DFT results

DFT (PBE) gives a two-dimensional structure of InCr₃O₄Cl₄ (-1.5% in-plane biaxial strain) a magnetic moment of 0.75 Bohr magnetons per atom.

DFT (PBE) predicts that monoclinic MgZn₆O₇ [Cm] (+0.5% (001) biaxial strain) has a hole effective mass (harmonic mean over directions) of 0.520 m0, an energy difference ΔE with respect to the unstrained lattice of 0.185 meV/atom and a mean biaxial stress (tension positive) of 0.711 GPa.

DFT-LDA gives RuB2-type OsB₂ an average DOS within approximately ±0.2 eV of the Fermi level of 0.204 states/eV per atom.

r2SCAN+D4 predicts that trigonal CaMg₂As₂ [P3̄m1] has an elastic constant C13 of 26.79 GPa, an elastic constant C33 of 97.61 GPa, an elastic constant C44 of 44.88 GPa, a Poisson's ratio ν_H in the Hill approximation of 0.203, an aggregate compressional wave velocity V_P of 5.699 km/s and a polycrystalline shear wave velocity of 3.480 km/s.

DFT (PBEsol) gives Zn4S3O [Cm] (+2.4% biaxial strain in the (010) plane) an a of 13.78 Å, a lattice parameter b of 3.594 Å, a c-axis length of 6.442 Å, a density of 4.393 g cm⁻³, a mean nearest-neighbour (NN) spacing of 2.171 Å and a shortest O nearest-neighbour distance of 2.040 Å.

PBE+D3(BJ) gives trigonal ordered TaWSe₂.₅Te₁.₅ [P3m1] an atomic volume of 22.0 A^3/atom.

DFT (PBEsol) gives lonsdaleite-type Sn an elastic constant C33 of 90.34 GPa and an elastic constant C44 of 18.80 GPa.

PET-OMat-S (machine-learned potential) gives orthorhombic Lu₂RhCoC₂ [Pmmm] (+0.75% (100) biaxial strain) an atomic volume of 15.1 A^3/atom.

PW91 gives tetragonal CsMn₂P₂ [I4/mmm] an atomic volume of 21.5 A^3/atom. Experiment gives it a volume of 23.87 Å³/atom (diffraction).

PBE0@PBE gives orthorhombic ordered CsAuI₁.₅Cl₁.₅ [Fmm2] (ε_[001] = -3.6%, uniaxial) a calculated direct band gap of 1.694 eV.

DFT (PBEsol) predicts that tetragonal Ba₂ZrPbO₆ [P4/mmm] has an average electron effective mass of 0.20 m0.

revPBE predicts that anhydrite II (CaSO₄) has a calculated VBM–CBM gap of 6.49 eV.